[PBE+U] Na2CoSn2O6 in Fdd2: total magnetic moment per atom = 0.3 μB/atom
[HSE06] WMnO4 (tungsten manganese oxide) in #65: total magnetic moment per atom = 0.8 μB/atom
[PBE+U] MnBi2O6 (manganese bismuth oxide) in #136: total magnetic moment per atom = 0.3 μB/atom
[PBEsol] orthorhombic YCrO3, +3.6% shear strain between [100] and [001] (remark: not the ground state): total magnetic moment per atom = 0.6 μB/atom
[PBEsol] CdFeTe2 (cadmium iron telluride) in #115, +2% biaxial strain in the (001) plane: total magnetic moment per atom = 0.0 μB/atom
[PBE] Re-Pt-Ni-Ga compound RePtNiGa in #216, on the lattice of MnPtNiGa: total magnetic moment per atom = 0.0 μB/atom
[rev-vdW-DF2] MnNiCl2I2 in #8, +1.6% uniaxial strain along [001]: total magnetic moment per atom = 1.2 μB/atom
[PBE] B27 FeB, -0.75% biaxial strain in the (001) plane: total magnetic moment per atom = 0.6 μB/atom [observed: FeB (Pnma): net moment = 0.55 μB/atom (from magnetic isotherms, on a polycrystal)]
[PBEsol] Mn2GaAlGe2 in P4mm, -2.4% biaxial strain in the (110) plane, other dimensions held: total magnetic moment per atom = 0.5 μB/atom
[HSEsol] KLaRu2O6 (potassium lanthanum ruthenium oxide) in #123 (remark: doubtful): total magnetic moment per atom = 0.4 μB/atom
[LDA] MnBi2Te4 in R-3m, +1.5% uniaxial strain along [11-20] (remark: not the ground state): total magnetic moment per atom = 0.7 μB/atom
[r²SCAN] Cd2Fe2Ta2O9 in P-3c1: total magnetic moment per atom = 0.5 μB/atom
[PBE+U] CsCoCrF7 (cesium cobalt chromium fluoride) in #63: total magnetic moment per atom = 0.0 μB/atom
[PBE] Mn2Co2N (manganese cobalt nitride) in #65, +3% shear strain between [010] and [100]: total magnetic moment per atom = 1.4 μB/atom
[PBE] Mn-Fe-Pd compound MnFePd2 in #123, on the lattice of MnFeNi2 (remark: doubtful): total magnetic moment per atom = 1.3 μB/atom
[PBE] MoReS4 (molybdenum rhenium sulfide) in #187: total magnetic moment per atom = 0.1 μB/atom
[revTPSS] HfNbTi2O8 (hafnium niobium titanium oxide) in #89: total magnetic moment per atom = 0.1 μB/atom
[PBEsol] Cr2O3 (chromium oxide) in #167, -0.75% uniaxial strain along [0001]: total magnetic moment per atom = 0.0 μB/atom
[LDA] Mn-Co-Pd-Fe compound MnCoPd3Fe3 in #115: total magnetic moment per atom = 1.8 μB/atom
[PBE] VSnS4 (vanadium tin sulfide) in #65, at 3 GPa: total magnetic moment per atom = 0.2 μB/atom
[PBE] MgCdCo4O6 (magnesium cadmium cobalt oxide) in #8 (remark: not the ground state): total magnetic moment per atom = 1.0 μB/atom
[LDA] Sr3Fe2O5Br2 in #139, +1.5% uniaxial strain along [001]: total magnetic moment per atom = 0.6 μB/atom
[revPBE] ZrMoTi2O8 (zirconium molybdenum titanium oxide) in #21: total magnetic moment per atom = 0.2 μB/atom
[rSCAN] NbFeCoSi (niobium iron cobalt silicide) in #216, +3% uniaxial strain along [110]: total magnetic moment per atom = 0.5 μB/atom